First-principles data

Compound	Space group	System	Method	Remark	Result	experiment
delafossite AgAlO2	R-3m, #166	-	vdW-DF2	-	V/N 12.3 Å^3/atom	AgAlO2 (P63/mmc): volume 11.09 Å³/atom (diffraction)
CaCd2Cs2Se4	C2/m, #12	-3% biaxial strain in the (010) plane, other dimensions held	DFT-HSE06	-	theoretical Eg 2.50 eV	-
Tl2VF6	Fm-3m	+0.8% uniaxial strain along [111]	optB88-vdW	-	net spin moment 0.11 Bohr magnetons per atom	-
CaCdO6Sr4	C2/m, #12	-	OFR2	-	enthalpy of formation -2.56 eV/atom	-
CsBaSbBr6	P312	-	DFT-r2SCAN	-	volumetric mass density 3.456 g/cm3; average nearest-neighbor distance ⟨dNN⟩ 2.961 Å; a 7.941 Å; lattice parameter c 7.668 Å; Ba-site bond length averaged over the 6 nearest neighbours 3.219 Å	-
Ca2FeO6W	Fm-3m, #225	-	DFT-PBEsol	-	wavenumber of the lowest-lying optical phonon at the Brillouin zone centre (negative if imaginary) -216.4 cm^-1	-
γ′-Co4N	-	+1% uniaxial strain along [111]	DFT-r2SCAN	without LO-TO splitting	ω_max(Γ) 668 cm^-1	-
AlGaSc6Si4	C2/m, #12	-	DFT-r2SCAN	without LO-TO splitting	ω_max(Γ) 389 cm^-1	-
BaGa2InZn	Imm2, #44	-	LAK	doubtful: it includes the strain energy of another functional's geometry	enthalpy of formation -0.40 eV/atom	-
S	Cmcm, #63	-	r²SCAN+D3(BJ)	-	V/N 23.9 Å^3/atom	S (Fddd): volume 25.76 Å³/atom (298 K, diffraction)
YTi2Ga4	I4/mmm	-	PBEsol+DMFT	-	largest lasting magnetic moment of any d shell in the paramagnetic regime 0.319 μB; largest instantaneous d-shell moment m_inst 1.664 μB; quasiparticle mass renormalisation 1.217	-
AlIn7P8	R3m, #160	-	DFT-HSE06	-	theoretical Eg 1.57 eV	-
Y2La4Pd3Pt3	I4/mmm	-	r²SCAN+SOC	doubtful: it includes the strain energy of another functional's geometry	enthalpy of formation -0.99 eV/atom	-
Cs3I4Rb	Cmmm, #65	-	MS1	-	enthalpy of formation -1.74 eV/atom	-
RhCu2	Immm	-	DFT-r2SCAN	-	enthalpy of formation 0.09 eV/atom	-
TiTa2Sb	P42/mmc	on the lattice of TiV2Sb	DFT-PBEsol	-	average DOS within approximately ±0.2 eV of the Fermi level 0.917 states/eV per atom	-